Calculations on NaMgBN2 in I-4m2 (-2.25% uniaxial strain along [001], other dimensions held) with PBEsol (remark: without LO-TO splitting) yield a maximum zone-center phonon frequency (no LO-TO splitting) of 1702 1/cm.
With CAM-B3LYP, we obtain for RbScO2 in P63/mmc (+1% uniaxial strain along [1-100]) (remark: without LO-TO splitting) a maximum zone-center phonon frequency (no LO-TO splitting) of 620 1/cm.
Calculations on Sc4TiVPt6 in C2/m with r2SCAN (remark: without LO-TO splitting) yield a maximum zone-center phonon frequency (no LO-TO splitting) of 291 1/cm.
With PBEsol, we obtain for rhombohedral InTaO2 in R-3m, rhombohedral (remark: without LO-TO splitting) a maximum zone-center phonon frequency (no LO-TO splitting) of 487 1/cm.
With r2SCAN, we obtain for cubic GaCoPdSc in F-43m, cubic (remark: not the ground state; without LO-TO splitting) a maximum zone-center phonon frequency (no LO-TO splitting) of 264 1/cm.
Calculations on Rb4ClBr3 in Pm-3m (-1.2% uniaxial strain along [110]) with r2SCAN (remark: without LO-TO splitting) yield a maximum zone-center phonon frequency (no LO-TO splitting) of 101 1/cm.
With r2SCAN, we obtain for RbKPdC2 in P3m1 (remark: without LO-TO splitting) a maximum zone-center phonon frequency (no LO-TO splitting) of 1863 1/cm. Experimentally, RbKPdC2 (alloy, P-3m1) has a highest zone-centre phonon of 1842 cm⁻¹ (Raman).
With PET-OMat-S (machine-learned potential), we obtain for chalcopyrite GaCuS2 (uniaxial [110] strain of -3%, laterally clamped) (remark: without LO-TO splitting) a maximum zone-center phonon frequency (no LO-TO splitting) of 359 1/cm. As measured, unstrained GaCuS2 (chalcopyrite, I-42d) has a highest zone-centre phonon of 372 cm⁻¹ (Raman spectroscopy).
Calculations on scheelite-type MoBaO4 in I4_1/a, tetragonal (biaxially strained by -0.75% in the (001) plane) with r2SCAN (remark: without LO-TO splitting) yield a maximum zone-center phonon frequency (no LO-TO splitting) of 910 1/cm. Measurements on unstrained MoBaO4 (I41/a) find a highest zone-centre phonon of 892 cm⁻¹ (spontaneous Raman).
With PBEsol, we obtain for monoclinic ZnAg2SiO4 in Pc, monoclinic (+0.5% uniaxial deformation along [001]) (remark: without LO-TO splitting) a maximum zone-center phonon frequency (no LO-TO splitting) of 899 1/cm.
Calculations on tetragonal Ir4FeGe3 in P4/mmm, tetragonal with PET-OMat-S (machine-learned potential) (remark: without LO-TO splitting) yield a maximum zone-center phonon frequency (no LO-TO splitting) of 221 1/cm.
With r2SCAN, we obtain for orthorhombic PtK2S2 in Immm, orthorhombic (biaxially strained by +3% in the (010) plane) (remark: without LO-TO splitting) a maximum zone-center phonon frequency (no LO-TO splitting) of 344 1/cm.
With EAM (force field), we obtain for tetragonal CoNiTa4 in I422, tetragonal (remark: without LO-TO splitting) a maximum zone-center phonon frequency (no LO-TO splitting) of 303 1/cm.
Calculations on GeO2 in C2221 with PBEsol (remark: without LO-TO splitting) yield a maximum zone-center phonon frequency (no LO-TO splitting) of 1031 1/cm. As measured, GeO2 (rutile, P42/mnm) has a highest zone-centre phonon of 870 cm⁻¹ (B2g Raman).
With r2SCAN, we obtain for cubic ordered FrCl0.25Br0.75 in Pm-3m, cubic (remark: without LO-TO splitting) a maximum zone-center phonon frequency (no LO-TO splitting) of 74 1/cm.
With vdW-DF3-opt1, we obtain for TaTe4 in P4/mcc (+1.6% uniaxial strain along [001]) (remark: without LO-TO splitting) a maximum zone-center phonon frequency (no LO-TO splitting) of 177 1/cm.
Calculations on monoclinic PbSn2Ca3Te6 in C2/m, monoclinic (biaxially strained by -0.5% in the (001) plane) with r2SCAN (remark: without LO-TO splitting) yield a maximum zone-center phonon frequency (no LO-TO splitting) of 167 1/cm.
With PBEsol, we obtain for monoclinic ZnN6 in C2, monoclinic (remark: without LO-TO splitting) a maximum zone-center phonon frequency (no LO-TO splitting) of 2220 1/cm.
Calculations on hexagonal InZr4B2Se in P-6m2, hexagonal with SevenNet-0 (machine-learned potential) (remark: without LO-TO splitting) yield a maximum zone-center phonon frequency (no LO-TO splitting) of 430 1/cm.
Calculations on CoIr5 in P4/mmm with MACE-MPA-0 (machine-learned potential) (remark: without LO-TO splitting) yield a maximum zone-center phonon frequency (no LO-TO splitting) of 223 1/cm.
With r2SCAN+rVV10, we obtain for trigonal ordered SnS1.5Te0.5 in P3m1, trigonal (fixed Zr2S3Te cell) (remark: without LO-TO splitting) a maximum zone-center phonon frequency (no LO-TO splitting) of 336 1/cm.
With PET-OMAD-S (machine-learned potential), we obtain for triclinic WTlLu5O12 in P1, triclinic (remark: without LO-TO splitting) a maximum zone-center phonon frequency (no LO-TO splitting) of 770 1/cm.
With EAM (force field), we obtain for orthorhombic AlPtMoTi in Pmmm, orthorhombic (remark: doubtful: it relaxed to a cell whose proportions differ from the given one's by over 8%; without LO-TO splitting) a maximum zone-center phonon frequency (no LO-TO splitting) of 280 1/cm.
Calculations on InGa2B2P5 in R3m (at 1.5 GPa) with SevenNet-0 (machine-learned potential) (remark: without LO-TO splitting) yield a maximum zone-center phonon frequency (no LO-TO splitting) of 616 1/cm.